Computed values

formula; symmetry; system; method; remark; result; experiment
PbCd2Te3; Pmn21; neutral Pb vacancy, 24-atom cell; hybrid DFT (HSE06); -; "calculated maximum bandgap in the neighbourhood of the Fermi energy 0.450 eV; calculated energy gap between occupied and unoccupied states 0.000 eV"; -
Sc₂GaAl₃N₆; No. 156; As_N defect (site 5 of 6), 1 in 24; DD-r2SCANH; -; "calculated maximum bandgap in the neighbourhood of the Fermi energy 1.543 eV; calculated energy gap between occupied and unoccupied states 1.543 eV"; -
ZnTe₂V₂O₁₀; No. 2; -; DFT (PBEsol); -; "calculated maximum bandgap in the neighbourhood of the Fermi energy 1.862 eV; calculated energy gap between occupied and unoccupied states 1.862 eV"; -
LiRaFeF₆; No. 149; -; DFT (r2SCAN); -; "calculated maximum bandgap in the neighbourhood of the Fermi energy 2.869 eV; calculated energy gap between occupied and unoccupied states 2.869 eV"; -
Al₃B₂As₅; No. 8; -; DFT (r2SCAN); -; "calculated maximum bandgap in the neighbourhood of the Fermi energy 1.018 eV; calculated energy gap between occupied and unoccupied states 1.018 eV"; -
CsAlTe₃; No. 14; neutral Teᵢ defect, 40-atom cell; hybrid DFT (HSE06); -; "calculated maximum bandgap in the neighbourhood of the Fermi energy 1.811 eV; calculated energy gap between occupied and unoccupied states 1.811 eV"; -
Sr₂Ta₂O₇; No. 63; -; optB88-vdW; -; "calculated maximum bandgap in the neighbourhood of the Fermi energy 3.039 eV; calculated energy gap between occupied and unoccupied states 3.039 eV"; band gap 4.5 eV
Cs₃ReO₄; No. 121; -; DFT-LDA; -; "calculated maximum bandgap in the neighbourhood of the Fermi energy 1.704 eV; calculated energy gap between occupied and unoccupied states 1.704 eV"; -
ScY₃O₆; R3̄; Mn substitutional on Y, 16.7% Mn substitution; MS0; -; "calculated maximum bandgap in the neighbourhood of the Fermi energy 1.903 eV; calculated energy gap between occupied and unoccupied states 1.903 eV"; -
γ-Si3N4; Fd-3m; Rh substituting for Si (4-fold site), 16.7% Rh; hybrid DFT (HSE06); -; "calculated maximum bandgap in the neighbourhood of the Fermi energy 1.972 eV; calculated energy gap between occupied and unoccupied states 0.000 eV; total spin magnetic moment of the cell 1 μ_B; largest atomic spin magnetic moment 0.599 μ_B"; undoped Si3N4 (Fd-3m): band gap 5.05 eV
CuCNS; No. 186; Sn_S defect, 1 in 8; DD-r2SCANH; doubtful; "calculated maximum bandgap in the neighbourhood of the Fermi energy 1.082 eV; total spin magnetic moment of the cell 0.500 μ_B; largest atomic spin magnetic moment 0.155 μ_B"; undoped CuCNS (P63mc): band gap 3.6 eV
Cd₇ZnSeTe₇; No. 8; S_Te defect (site 3 of 7), 1 in 21; HISS; -; "calculated maximum bandgap in the neighbourhood of the Fermi energy 1.595 eV; calculated energy gap between occupied and unoccupied states 1.595 eV"; -
NaHf₂VF₁₁; No. 12; Br_F defect (site 1 of 5), 1 in 22; r2SCAN+D3(BJ); -; "calculated maximum bandgap in the neighbourhood of the Fermi energy 2.862 eV; calculated energy gap between occupied and unoccupied states 1.992 eV"; -
In₃GaAl₃N₇; No. 8; -; MS0; -; "calculated maximum bandgap in the neighbourhood of the Fermi energy 1.240 eV; calculated energy gap between occupied and unoccupied states 1.240 eV"; -
UPbO₄; No. 57; Li_Pb defect, 1 in 4; hybrid DFT (HSE06); -; "calculated maximum bandgap in the neighbourhood of the Fermi energy 2.883 eV; calculated energy gap between occupied and unoccupied states 0.000 eV"; -
Pb₅SnTe₆; No. 10; Se_Te defect (site 2 of 4), 1 in 12; HSEsol; doubtful: the cells may differ in a second way, such as a distortion that only some of them made, so their differences needn't come from the stated change; "calculated maximum bandgap in the neighbourhood of the Fermi energy 0.878 eV; calculated energy gap between occupied and unoccupied states 0.878 eV"; -
MgZnO₂; No. 65; Cl_O defect (site 3 of 4), 1 in 12; hybrid DFT (HSE06); -; "calculated maximum bandgap in the neighbourhood of the Fermi energy 3.032 eV; calculated energy gap between occupied and unoccupied states 0.000 eV"; Mg0.5Zn0.5O (alloy): band gap 4.5 eV (film, metastable solid solution)
HfZrSn₂Se₈; No. 164; -; B1WC; -; "calculated maximum bandgap in the neighbourhood of the Fermi energy 1.140 eV; calculated energy gap between occupied and unoccupied states 1.140 eV"; -
CdI2-type NiO₂; -; Zr_Ni defect, 1 in 9; HSE06+D3(BJ); -; "calculated maximum bandgap in the neighbourhood of the Fermi energy 2.278 eV; calculated energy gap between occupied and unoccupied states 2.278 eV"; -
BaUSi₂O₈; No. 63; Ga_Si defect, 1 in 4; DSH; -; "calculated maximum bandgap in the neighbourhood of the Fermi energy 3.204 eV; calculated energy gap between occupied and unoccupied states 2.558 eV; total spin magnetic moment of the cell 1 μ_B; largest atomic spin magnetic moment 0.403 μ_B"; -
Cd₃HgSeTe₃; No. 156; As_Te defect (next to 4 Cd), 1 in 12; DFT (r2SCAN); -; "calculated maximum bandgap in the neighbourhood of the Fermi energy 0.319 eV; calculated energy gap between occupied and unoccupied states 0.000 eV"; -
Cd₂Zn₂SSe₃; No. 156; -; mBEEF; -; "calculated maximum bandgap in the neighbourhood of the Fermi energy 1.593 eV; calculated energy gap between occupied and unoccupied states 1.593 eV"; -
Zn₂SSe; No. 6; N_Se defect (site 2 of 4), 1 in 8; r2SCAN+rVV10; -; "calculated maximum bandgap in the neighbourhood of the Fermi energy 2.052 eV; calculated energy gap between occupied and unoccupied states 0.000 eV"; -
hexagonal ZnIn₂S₄; No. 186; neutral V_S defect (next to 3 In and 1 Zn), 42-atom cell; rev-vdW-DF2; -; "calculated maximum bandgap in the neighbourhood of the Fermi energy 0.348 eV; calculated energy gap between occupied and unoccupied states 0.348 eV"; undoped ZnIn2S4 (P63mc): band gap 2.46 eV (powder, diffuse reflectance)